Calculated properties

formula  space group  system  theory  remark  result  experiment
BeZnSn2As4  I-4  -  DD-r²SCANH with spin-orbit coupling  -  excess of the least direct gap over the band gap by DD-r2SCANH 0.00 eV  -
CaLaFeMoO6  Pc  -  r²SCANh  -  calculated least direct gap 0.89 eV; density 5.90 g/cm³; energy above competing phases 22 meV/atom  -
tetragonal KMnAs  P4/nmm, no. 129  -  DFT (r2SCAN)  -  largest atomic moment 4.09 μB; magnetisation 0.00 T; lead of parallel spins over the best other order -368 meV per magnetic atom  ordered moment 4.03 μB (powder, for Mn, 14 K, neutron diffraction)
hexagonal Cr2GaN  P6_3/mmc, no. 194  (10-12)-oriented surface  DFT (r2SCAN)  -  surface energy 1.62 J/m2  -
YHfN2  R-3m  (10-17) surface  DFT (r2SCAN)  -  work function 2.59 eV  -
monoclinic BiFeSb14Te24  Cm, no. 8  -  r²SCAN+rVV10  -  bulk modulus 30 GPa  -
PrIrI  P-3m1  -  r²SCAN+rVV10  -  density 8.17 g/cm³; energy above competing phases -24 meV/atom; states at Fermi level 0.29 per eV per atom  -
monoclinic Zr5TaN6  C2/m, no. 12  -  DFT (r2SCAN)  -  shear modulus 155 GPa; Young's modulus 392 GPa  -
AuCu3-type YIn3  Pm-3m  -  r²SCAN with the RPA's correction  -  mean energy of a set of vacancies with the RPA's correction 0.90 eV  -
pyrochlore La2Hf2O7  -  -  QSGW with the vertex  -  band gap by QSGW with the vertex 7.44 eV; least direct gap by QSGW with the vertex 7.44 eV  La2Hf2O7 (Fd-3m): band gap 5.6 eV (film, photoconductivity)
triclinic Na6MgTi3Si2O8(PO4)4  P1, no. 1  -  hybrid DFT (HSE06)  -  calculated least direct gap 4.38 eV  -
rock-salt NiO  -  (100)-oriented surface  DFT (r2SCAN)  on (100), next to Ni  barrier to splitting gaseous H2O in r2SCAN 2.17 eV; barrier to splitting adsorbed H2O in r2SCAN 2.78 eV; transition-state energy for splitting H2O in r2SCAN 2.17 eV; energy of H2O's fragments side by side in r2SCAN 1.88 eV  -